DFT results

TlSbTeSe (P21/m) / r2SCAN+rVV10 / average volume per atom 30.7 Å3/atom
Rb2RuTaO6 (Imm2) / r2SCAN+rVV10 / average volume per atom 14.7 Å3/atom
SrBiSnI4 (strontium bismuth tin iodide) (R-3m) / r2SCAN+rVV10 / average volume per atom 41.7 Å3/atom
Cs3As5O9 (P31m) / r²SCAN / average volume per atom 22.7 Å3/atom; vs experimental value: volume 21.95 Å³/atom (diffraction)
Lu2O2Se (P-3m1) / HSE06 / average volume per atom 16.3 Å3/atom
BaMg2Sb2 (barium magnesium antimonide) (I4/mmm) / r2SCAN+rVV10 / average volume per atom 30.5 Å3/atom; vs experimental value: BaMg2Sb2 (P-3m1): volume 31.92 Å³/atom (diffraction)
NaMgN (sodium magnesium nitride) (P213) / r²SCAN / average volume per atom 14.3 Å3/atom
ZrI3 (zirconium iodide) (C2/c) / r2SCAN+D4 / average volume per atom 38.6 Å3/atom; vs experimental value: ZrI3 (P63/mcm): volume 37.78 Å³/atom (diffraction)
Ca2MnRuO6 (calcium manganese ruthenium oxide) (P21/c) / r²SCAN / average volume per atom 10.9 Å3/atom
AgMnTeI (Cc) / r²SCAN / average volume per atom 33.6 Å3/atom
Tl2IBr (Fm-3m) / rev-vdW-DF2 / average volume per atom 34.3 Å3/atom
B2 PdAl (Pm-3m) / r²SCAN / average volume per atom 14.2 Å3/atom
Hf5TaSn2B (Amm2) / r²SCAN / average volume per atom 19.4 Å3/atom
YMgPdGe2 (yttrium magnesium palladium germanide) (I-4m2) / r²SCAN / average volume per atom 18.8 Å3/atom
CaTi2O4 (calcium titanium oxide) (I4122) / r²SCAN / average volume per atom 11.7 Å3/atom; vs experimental value: CaTi2O4 (Cmcm): volume 10.87 Å³/atom (diffraction)
CsNi3O6 (cesium nickel oxide) (R-3) / r²SCAN / average volume per atom 14.5 Å3/atom